DFT results

According to DFT-PBE, Al substituting for Sn (site 2 of 3) in YNb6Sn6 (P6/mmm) (16.7% Al) has a density of states within about 0.4 eV of the Fermi energy of 0.505 states/eV per atom. According to DFT-PBE, a bismuth-for-germanium substitution (next to 4 Ge) in ordered Sn₀.₅Ge₀.₅ (P3m1) (1/12 substitution) has a density of states within about 0.4 eV of the Fermi energy of 0.190 states/eV per atom. At the DFT-PBE level, an oxygen-for-nitrogen substitution (next to 5 Ti and 1 Zr) in ordered Zr₀.₂₅Ti₀.₇₅N (Cmmm) (1/16 substitution) shows a density of states within about 0.4 eV of the Fermi energy of 0.423 states/eV per atom. According to DFT-r2SCAN, Cd substituting for Mg in MgW (Cmmm) (under -1% of biaxial strain in the (010) plane, 1 in 18) has a density of states within about 0.4 eV of the Fermi energy of 0.525 states/eV per atom. At the DFT (LDA) level, a carbon-for-nitrogen substitution (site 1 of 2) in HfNW (P31m) (11.1% C doping) shows a density of states within about 0.4 eV of the Fermi energy of 0.307 states/eV per atom. According to optB88-vdW, Sb substituting for Se (site 1 of 3) in Pt2SSe3 (P3m1) (1 in 12) (remark: doubtful: the average over energy may be far from the value at the Fermi level itself, and can even change the other way) has a density of states within about 0.4 eV of the Fermi energy of 0.262 states/eV per atom. At the r2SCAN+D3(BJ) level, ordered Ge₀.₂₅Si₀.₇₅ (R3̄m) shows a density of states within about 0.4 eV of the Fermi energy of 0.439 states/eV per atom. According to DFT-PBE, YIn3N4 (Pm-3m) has a density of states within about 0.4 eV of the Fermi energy of 0.052 states/eV per atom. At the DFT-PBEsol level, a niobium-for-tantalum substitution in S₂Se₂TaW (P3m1) (1/4 substitution) shows a density of states within about 0.4 eV of the Fermi energy of 0.357 states/eV per atom. At the DFT-r2SCAN level, neutral nitrogen in an interstitial position in Pt₂Si₂Th (Immm) (biaxial ε∥ = -1.2% on (100), 25 atoms/cell) shows a density of states within about 0.4 eV of the Fermi energy of 0.425 states/eV per atom. At the vdW-DF level, an antimony-for-tin substitution (site 1 of 3) in CuO₄Sn₃ (P4mm) (1/12 substitution) shows a density of states within about 0.4 eV of the Fermi energy of 0.123 states/eV per atom. According to DFT-r2SCAN, CCr₃N₃Ta (P3m1) has a density of states within about 0.4 eV of the Fermi energy of 0.475 states/eV per atom. According to DFT-PBEsol, MoO₃ (molybdic anhydride) (R3̄m) (remark: doubtful) has a density of states within about 0.4 eV of the Fermi energy of 0.199 states/eV per atom. According to DFT-PBEsol, neutral silicon on the tantalum site in Si₄TaTi₃ (Pmmm) (32-atom supercell) has a density of states within about 0.4 eV of the Fermi energy of 0.567 states/eV per atom. At the DFT-PBE level, La2AlRu3 (R-3m) shows a density of states within about 0.4 eV of the Fermi energy of 1.080 states/eV per atom and a mixing energy relative to LaRu₂ and LaAl₂ in the Fd3̄m structure of -107.2 meV per atom. According to DFT-r2SCAN, B1 zirconium(IV) carbide has a density of states within about 0.4 eV of the Fermi energy of 0.135 states/eV per atom, a Voigt–Reuss–Hill shear modulus of 172.2 GPa, a polycrystalline Young's modulus (Hill) of 413.7 GPa, a stiffness matrix element C11 of 472.4 GPa, a stiffness matrix element C12 of 110.1 GPa and a stiffness matrix element C44 of 166.5 GPa. In the lab, it shows a shear modulus of 162 GPa, a Young's modulus of 400 GPa (B1), a C11 of 470 GPa (rock salt (B1)), a C12 of 100 GPa (rock salt (B1)) and a C44 of 159.3 GPa (cubic, single crystal, 298 K). According to DFT-PBE, a neutral missing cobalt atom in Co₂PtSi₆ (Immm) (36-atom supercell) has a density of states within about 0.4 eV of the Fermi energy of 0.254 states/eV per atom. According to DFT-PBEsol, monoclinic sodium nickel dioxide (remark: doubtful) has a density of states within about 0.4 eV of the Fermi energy of 0.301 states/eV per atom. According to DFT (LDA), a silver-for-copper substitution in CuO (copper monoxide) (P4₂/mmc) (25% Ag doping) (remark: doubtful: the average over energy may be far from the value at the Fermi level itself, and can even change the other way) has a density of states within about 0.4 eV of the Fermi energy of 0.543 states/eV per atom. According to DFT-r2SCAN, an aluminum-for-germanium substitution (site 4 of 4) in ordered PtGe₀.₅Si₀.₅ (Pm) (1/8 substitution) (remark: doubtful: the average over energy may be far from the value at the Fermi level itself, and can even change the other way) has a density of states within about 0.4 eV of the Fermi energy of 0.231 states/eV per atom. According to DFT-r2SCAN, Ag substituting for Ni in MnP-type NiSi (Pnma) (1 in 16) has a density of states within about 0.4 eV of the Fermi energy of 0.279 states/eV per atom. At the DFT-PBE level, h-ZrRuP (P-62m) shows a density of states within about 0.4 eV of the Fermi energy of 0.534 states/eV per atom. At the DFT-PBEsol level, RhPt (R-3m) shows a density of states within about 0.4 eV of the Fermi energy of 1.549 states/eV per atom. At the DFT-r2SCAN level, a niobium-for-titanium substitution in ordered Hf₀.₄Zr₀.₂Ti₀.₄N (C2/m) (1/6 substitution) shows a density of states within about 0.4 eV of the Fermi energy of 0.360 states/eV per atom.